Computed values

cubic BZO [Pm$\bar{3}$m], -1.2% uniaxial strain along [001] by PBE0@PBE → calculated lowest direct bandgap 5.938 eV; vs observed: unstrained BaZrO3 (cubic perovskite, Pm-3m): smallest direct gap = 5.3 eV (Γ-Γ)
cadmium(II) fluoride [P4$_{2}$/mnm], on the lattice of HgF2 by PBE0 → calculated lowest direct bandgap 5.476 eV; vs observed: unstrained CdF2 (Fm-3m): smallest direct gap = 8.4 eV
alpha-trilithium nitride, -3% biaxial strain in the (10-10) plane by GW (G0W0@PBE) → calculated lowest direct bandgap 2.227 eV
Mg2ZrTiO6 [I4/m] by WC → calculated lowest direct bandgap 2.517 eV
HfZrSi$_{2}$O$_{8}$ [Cm] by HSEsol → calculated lowest direct bandgap 6.108 eV
zincite (zinc(II) oxide), +0.5% uniaxial strain along [0001] by HSE06@PBE → calculated lowest direct bandgap 2.435 eV; vs observed: unstrained ZnO (P63mc): band gap = 3.2 eV (300 K)
magnesium silicon nitride [R3m] by PBEsol → calculated lowest direct bandgap 1.420 eV; vs observed: MgSiN2 (Pna21): smallest direct gap = 6.35 eV (film, optical transmittance)
BaSnHf2O6 [Pmm2] by PBEsol → calculated lowest direct bandgap 3.182 eV
YInN$_{2}$ [P$\bar{3}$m1], at 8 GPa by LDA → calculated lowest direct bandgap 0.902 eV
InBN$_{2}$ [R3m], at 4 GPa by HSE06@PBE → calculated lowest direct bandgap 1.848 eV
defect chalcopyrite cadmium indium telluride, +1.6% uniaxial strain along [001], other dimensions held by HSE06 → calculated lowest direct bandgap 1.541 eV; vs observed: unstrained CdIn2Te4 (I-4): smallest direct gap = 1.25 eV
AgO$_{4}$I [I$\bar{4}$2m], +2% biaxial strain in the (001) plane by LDA → calculated lowest direct bandgap 0.682 eV
PtPdSe$_{4}$ [P2$_{1}$/c], +0.5% biaxial strain in the (001) plane by rev-vdW-DF2 (remark: doubtful: the gap is so narrow that the bands may be crossed or inverted) → calculated lowest direct bandgap 0.510 eV
GaAl7As8 [P-4m2], +3% biaxial strain in the (001) plane by PBE → calculated lowest direct bandgap 1.063 eV
Ba$_{3}$ZrTi$_{2}$O$_{9}$ [P4mm], at 15 GPa by r2SCAN → calculated lowest direct bandgap 2.460 eV
lanthanum triiodide [P6$_{3}$/m] by PBE0 → calculated lowest direct bandgap 3.831 eV
ordered Sn$_{0.25}$Ge$_{0.75}$S [Pm] by LAK → calculated lowest direct bandgap 1.610 eV; vs observed: Sn0.25Ge0.75S (Pnma): smallest direct gap = 1.43 eV (nanostructure, diffuse reflectance)
Hg$_{4}$SnGeSe$_{8}$ [C2], +3.6% uniaxial strain along [010] by r2SCAN → calculated lowest direct bandgap 0.698 eV
ordered Ge$_{0.5}$Sn$_{0.5}$O$_{2}$ [F$\bar{4}$3m] by HSE06 → calculated lowest direct bandgap 3.682 eV
ordered Hf$_{0.25}$Zr$_{0.75}$O$_{2}$ [Pm] by revTPSS → calculated lowest direct bandgap 4.525 eV
anatase-type SnO2 [I41/amd] by TPSS → calculated lowest direct bandgap 2.213 eV; vs observed: SnO2 (P42/mnm): band gap = 3.5 eV (n-type electrode)
Mg$_{3}$Al$_{2}$O$_{6}$ [R3m], -0.8% biaxial strain in the (0001) plane by r2SCAN+D4 → calculated lowest direct bandgap 4.518 eV
SnGe$_{4}$SeTe$_{4}$ [R3m], +1.5% uniaxial strain along [0001] by HSEsol → calculated lowest direct bandgap 0.730 eV
Ga2AlSb3 [P3m1], +2% biaxial strain in the (10-10) plane by PBE (remark: doubtful: the gap is so narrow that the bands may be crossed or inverted) → calculated lowest direct bandgap 0.024 eV